{"compound": "Zr3Co4Ge4 (zirconium cobalt germanide)", "space_group": "Immm, no. 71", "method": "PET-OMat-S (machine-learned potential)", "mean atomic volume [Å³ per atom]": 15.1}
{"compound": "BaAu", "space_group": "Pm-3m", "expt.": "BaAu (Pnma): volume 32.83 Å³/atom (diffraction)", "method": "PET-MAD-S 1.6 (machine-learned potential)", "mean atomic volume [Å³ per atom]": 31.5}
{"compound": "Fe-Pd-Pt-Ni compound FePdPt2Ni4", "space_group": "P-4m2, no. 115", "method": "DFT-r2SCAN", "mean atomic volume [Å³ per atom]": 12.6}
{"compound": "Ca2Ag2GaSn3", "space_group": "Cm", "system": "at 0.5 GPa", "method": "DFT-HSE06", "mean atomic volume [Å³ per atom]": 23.9}
{"compound": "Mo2ReSnS8 (molybdenum rhenium tin sulfide)", "space_group": "Pmm2, no. 25", "system": "Pmm2 atomic arrangement with 57% mixed pairs", "method": "r2SCAN+D3(BJ)", "mean atomic volume [Å³ per atom]": 19.1}
{"compound": "hP12-tungsten diboride", "expt.": "volume 8.91 Å³/atom (diffraction)", "method": "DFT-PBEsol", "mean atomic volume [Å³ per atom]": 9.1}
{"compound": "Fe-Al compound Fe5Al3", "space_group": "Im-3m, no. 229", "system": "biaxial ε∥ = -1%, (001) plane", "method": "DFT-PBEsol", "mean atomic volume [Å³ per atom]": 11.1}
{"compound": "MgNi2Zn3Si2 (magnesium nickel zinc silicide)", "space_group": "P3m1, no. 156", "method": "PET-OMat-S (machine-learned potential)", "mean atomic volume [Å³ per atom]": 14.1}
{"compound": "Y-Mg-Al compound Y3Mg4Al2", "space_group": "C2/m, no. 12", "method": "PET-OMat-S (machine-learned potential)", "mean atomic volume [Å³ per atom]": 24.4}
{"compound": "LiGe2As3", "space_group": "Imm2, no. 44", "method": "DFT-PBEsol", "mean atomic volume [Å³ per atom]": 22.8}
{"compound": "Sc9Al3N2 (scandium aluminum nitride)", "space_group": "P-3m1, no. 164", "system": "biaxial ε∥ = -1.5%, (0001) plane", "method": "MACE-MPA-0 (machine-learned potential)", "mean atomic volume [Å³ per atom]": 18.3}
{"compound": "Ca-Mg-Hg-Al compound CaMgHg2Al2", "space_group": "P-3m1, no. 164", "method": "DFT-PBEsol", "mean atomic volume [Å³ per atom]": 21.3}
{"compound": "C6H12Se2", "space_group": "P-1, no. 2", "method": "r2SCAN+D3(BJ)-ATM", "mean atomic volume [Å³ per atom]": 10.5}
{"compound": "Zr4B2SbS", "space_group": "P-6m2, no. 187", "method": "HISS", "mean atomic volume [Å³ per atom]": 17.5}
{"compound": "C6H8N3S5Re", "space_group": "P-1", "method": "rVV10", "mean atomic volume [Å³ per atom]": 13.9}
{"compound": "mercury(II) cyanamide", "space_group": "R-3m, no. 166", "expt.": "HgCN2 (P21/c): volume 15.25 Å³/atom (diffraction)", "method": "DFT-PBEsol", "mean atomic volume [Å³ per atom]": 13.9}